According to GGA-PBEsol, YAlPAs (P3m1) (remark: without LO-TO splitting) has an ω_max(Γ) of 420 1/cm.
At the rVV10 level, In3GaSe4 (R3m) (+0.8% uniaxial strain along [11-20]) (remark: without LO-TO splitting) shows an ω_max(Γ) of 240 1/cm.
At the r²SCAN level, trigonal BaZnO2 (P3121, No. 152) (ε_[1-100] = -2%, uniaxial) (remark: without LO-TO splitting) shows an ω_max(Γ) of 639 1/cm.
According to r2SCAN+D3(BJ), monoclinic HSbS2 (C2/m, No. 12) (under biaxial strain of +2.4% in the (010) plane) (remark: without LO-TO splitting) has an ω_max(Γ) of 2609 1/cm.
At the PET-MAD-S 1.6 (machine-learned potential) level, rhombohedral Ga5N2As3 (R3m, No. 160) (remark: without LO-TO splitting) shows an ω_max(Γ) of 630 1/cm.
According to GGA-PBEsol, orthorhombic Mg2Pd2Al (Immm, No. 71) (ε_[001] = +0.5%, uniaxial) (remark: without LO-TO splitting) has an ω_max(Γ) of 376 1/cm.
According to PET-OMat-S (machine-learned potential), NiAu2CuSn2 (Immm) (at 4 GPa) (remark: without LO-TO splitting) has an ω_max(Γ) of 193 1/cm.
At the GGA-PBEsol level, trigonal ordered FrZn0.5Cd0.5I3 (P-3m1, No. 164) (using the Fr2MgZnI6 cell parameters) (remark: without LO-TO splitting) shows an ω_max(Γ) of 150 1/cm.
According to HISS, orthorhombic Mn2InB2 (Cmmm, No. 65) (remark: without LO-TO splitting) has an ω_max(Γ) of 922 1/cm.
According to MACE-MPA-0 (machine-learned potential), TiHfCr4 (F-43m) (remark: without LO-TO splitting) has an ω_max(Γ) of 336 1/cm.
At the GGA-PBEsol level, tetragonal BeCu2SnTe4 (I-4, No. 82) (ε_[100] = -1.6%, uniaxial) (remark: without LO-TO splitting) shows an ω_max(Γ) of 441 1/cm.
At the GFN1-xTB (tight binding) level, tetragonal ordered InP0.8Sb0.2 (I-4m2, No. 119) (under biaxial strain of -1% in the (001) plane) (remark: without LO-TO splitting) shows an ω_max(Γ) of 351 1/cm.
At the r²SCAN level, orthorhombic Sr4NiPtCu2P4 (Imm2, No. 44) (remark: without LO-TO splitting) shows an ω_max(Γ) of 320 1/cm.
According to r²SCAN, monoclinic Mg2ZnO3 (Cc, No. 9) (under biaxial strain of -2.4% in the (001) plane) (remark: without LO-TO splitting) has an ω_max(Γ) of 582 1/cm.
At the GGA-PBEsol level, ScSn (Cmcm) (remark: without LO-TO splitting) shows an ω_max(Γ) of 231 1/cm.
According to GGA-PBEsol, monoclinic Mg4ZnCdS6 (C2/m, No. 12) (at p = 15 GPa) (remark: without LO-TO splitting) has an ω_max(Γ) of 432 1/cm.
At the vdW-DF3-opt2 level, 2H-ZnS (shear strain of +4.5% between the [1-100] and [0001] directions) (remark: without LO-TO splitting) shows an ω_max(Γ) of 332 1/cm. When unstrained ZnS (F-43m) is measured, the highest zone-centre phonon is 277.5 cm⁻¹ (16 K, Raman scattering).
At the PET-OMat-S (machine-learned potential) level, NbCo (P2/m) (remark: without LO-TO splitting) shows an ω_max(Γ) of 223 1/cm.
At the SOGGA level, cubic CoPd7 (Fm-3m, No. 225) (remark: without LO-TO splitting) shows an ω_max(Γ) of 254 1/cm.
At the r²SCAN level, monoclinic InGa2Al3As4Sb2 (Cm, No. 8) (ε_[100] = +3%, uniaxial) (remark: without LO-TO splitting) shows an ω_max(Γ) of 351 1/cm.
At the GGA-PBEsol level, orthorhombic V5Ni (Cmmm, No. 65) (using the V5Pt cell parameters) (remark: without LO-TO splitting) shows an ω_max(Γ) of 277 1/cm.
At the PET-OMat-S (machine-learned potential) level, cubic ordered Hf0.75Ti0.25RhBi (P-43m, No. 215) (remark: without LO-TO splitting) shows an ω_max(Γ) of 202 1/cm.
At the EAM (force field) level, TaPt (Pmma) (remark: doubtful: it relaxed to a cell whose proportions differ from the given one's by over 8%; without LO-TO splitting) shows an ω_max(Γ) of 160 1/cm.
At the GGA-PBEsol level, PbCrF6 (R-3) (remark: without LO-TO splitting) shows an ω_max(Γ) of 580 1/cm.